DFT results

Q: What does PBE+D3(BJ) give for ordered ZrSe1.5S0.5 in Cm, No. 8 (at the lattice parameters of Sn2Se3S)?
A: The calculated band gap is 0.3 eV.

Q: What does PBEsol give for ZnTeO4 in F-43m, No. 216?
A: The incompressibility is 64 GPa.

Task: estimate the PBE0@PBE result for hexagonal germanium(IV) oxide (+1.5% (11-20) biaxial strain).
Answer: calculated minimum direct band gap 5.839 eV
In the lab, unstrained GeO2 (hexagonal, quartz type, P3121) shows a band gap of 6.6 eV.

Task: estimate the PBEsol result for Mo2VLa in P2/m, No. 10.
Answer: atomic volume 19 Å3/atom

Task: estimate the PBEsol result for Ge2SiN4 in Pm, No. 6.
Answer: calculated band gap 2.9 eV

Task: estimate the PBEsol result for spinel copper cobaltite.
Answer: ρ 6.353 g/cm^3, mean nearest-neighbor separation 1.898 Å, a 8.006 Å and Co-site bond length averaged over the 6 nearest neighbours 1.892 Å
In the lab, it shows a = 8.04 Å (spinel).

Task: estimate the GFN1-xTB (tight binding) result for 3C-SiC in F-43m.
Answer: ΔE relative to C2 -526.3 meV atom⁻¹

Q: What does HSE06@PBE give for NaK2AsCl6 in Fm-3m, No. 225 (under 4 GPa)?
A: The calculated band gap is 4.0 eV.

Q: What does PBE give for Sc4AlN5 in R-3m (-1.2% biaxial strain in the (0001) plane)?
A: The calculated minimum direct band gap is 1.248 eV.

Task: estimate the PBEsol result for Ta3LaPb3O12 in R3m, No. 160 (uniaxial strain ∥ [0001]: +1%).
Answer: atomic volume 13 Å3/atom

Q: What does PBE give for ScGaO3 in P63/mmc?
A: The ρ is 4.746 g/cm^3, the mean nearest-neighbor separation is 1.992 Å, the a is 3.324 Å, the lattice constant c is 11.89 Å and the Sc-site bond length averaged over the 6 nearest neighbours is 2.161 Å.

Q: What does PET-MAD-S 1.6 (machine-learned potential) give for CdLi6Cl8 in Fm-3m, No. 225?
A: The enthalpy of formation is -1.9 eV atom⁻¹.

Q: What does LDA give for HgLiP in F-43m, No. 216 (+3% (111) biaxial strain)?
A: The lowest q = 0 optical phonon frequency ν_opt (minus sign if imaginary) is 141.4 cm⁻¹.

Task: estimate the SCAN result for ordered In0.5Ga0.5S0.25Se0.75 in P3m1, No. 156.
Answer: m_e* 0.15 m₀

Task: estimate the PBE result for Ti2PbCaO6 in Pmm2, No. 25.
Answer: static relative permittivity 22
In experiments on Ca0.50Pb0.50TiO3 (alloy), the static permittivity is 525 (298 K, approximate, ~80 nm thick polycrystalline film).

Task: estimate the RPBE+D3 result for gallium(III) antimonide-I (+1% (001) biaxial strain).
Answer: ΔE vs. the undeformed cell 1.290 meV atom⁻¹ and avg. in-plane stress (+ = tension) 0.722 GPa

Q: What does r2SCAN+D3(BJ) give for ordered W0.5Mo0.5STe in Cm, No. 8 (+1.5% (100) biaxial strain)?
A: The m_e* is 0.54 m₀.

Q: What does PBE give for ordered Zr0.25Ti0.75O2 in P1, No. 1?
A: The calculated minimum direct band gap is 2.651 eV.

Q: What does PBEsol give for Ti2WHfO8 in Pmm2, No. 25 (+1.5% (001) biaxial strain)?
A: The largest Ti–ligand distance in the first coordination shell is 2.052 Å and the relative change in the (001) interplanar spacing is -2.533 %.

Q: What does LDA give for an atomically thin sheet of zirconium(IV) selenide?
A: The mean nearest-neighbor separation is 2.659 Å, the separation of the outermost nuclei along the surface normal is 3.146 Å, the a is 3.713 Å and the Se-site bond length averaged over the 3 nearest neighbours is 2.659 Å.

Q: What does PBEsol give for AgCo4Fe2Si in R-3m, No. 166?
A: The ρ is 8.878 g/cm^3, the mean nearest-neighbor separation is 2.355 Å, the a is 3.984 Å, the lattice constant c is 19.73 Å and the Ag-site bond length averaged over the 14 nearest neighbours is 2.650 Å.

Q: What does PBE give for Si3CGe2 in P3m1, No. 156 (-3% (0001) biaxial strain)?
A: The calculated band gap is 0.0 eV.

Q: What does r2SCAN give for Mn2La2SiO7 in P2_12_12, No. 18?
A: The highest spin moment of any atom is 4.370 μB.

Task: estimate the PBE+rVV10L result for Ta2Ni in Fm-3m, No. 225 (uniaxial strain ∥ [001]: +1.6%).
Answer: density of states N(E) averaged over approximately E_F ± 0.2 eV 1.256 states/eV per atom, ΔE vs. the undeformed cell 2.064 meV atom⁻¹ and axial stress under uniaxial loading (tensile positive) 2.500 GPa

Q: What does LDA give for ordered ZnS0.25Se0.75 in P3m1, No. 156?
A: The calculated band gap is 1.1 eV.

Q: What does PBE give for Sc2Ni2N3I3 in P-6m2?
A: The ρ is 5.446 g/cm^3, the mean nearest-neighbor separation is 2.305 Å, the a is 3.848 Å, the lattice constant c is 14.98 Å and the mean first-shell distance ⟨R⟩ for the I site is 2.757 Å.

Task: estimate the r2SCAN result for ordered Sn0.125Si0.875 in P-43m, No. 215.
Answer: polycrystalline Poisson's ratio ν (Hill average) 0.220, Vickers hardness (empirical model) 8.985 GPa, v_L (polycrystal) 7.426 km s⁻¹, S-wave velocity of the polycrystalline material 4.450 km s⁻¹ and elastic-constant Debye temperature T_D 524.9 K

Q: What does PBEsol give for Mn2PCl in Cm, No. 8?
A: The atomic volume is 14 Å3/atom.

Q: What does r2SCAN give for InCoKF6 in Imma, No. 74?
A: The highest spin moment of any atom is 2.770 μB.

Task: estimate the optB88-vdW result for rock-salt hafnium(III) nitride in Fm-3m, No. 225.
Answer: density of states N(E) averaged over approximately E_F ± 0.2 eV 0.310 states/eV per atom, Fermi-surface average of v_F 10.70 10⁵ m/s, Hill-averaged shear modulus G_H 156.0 GPa, E_Hill 393.9 GPa, single-crystal elastic constant C11 602.6 GPa and single-crystal elastic constant C12 113.4 GPa
As measured, it has a shear modulus of 202 GPa (cubic), a Young's modulus of 498 GPa (rock salt, orientation average from single-crystal elastic constants), a C11 of 679 GPa (295 K, neutron scattering) and a C12 of 119 GPa (295 K, neutron scattering).

Task: estimate the WC result for ordered Sc0.5In0.5N in P4/mmm, No. 123.
Answer: atomic volume 12 Å3/atom

Task: estimate the PBE result for NbTiVO6 in Cm, No. 8.
Answer: highest spin moment of any atom 1.632 μB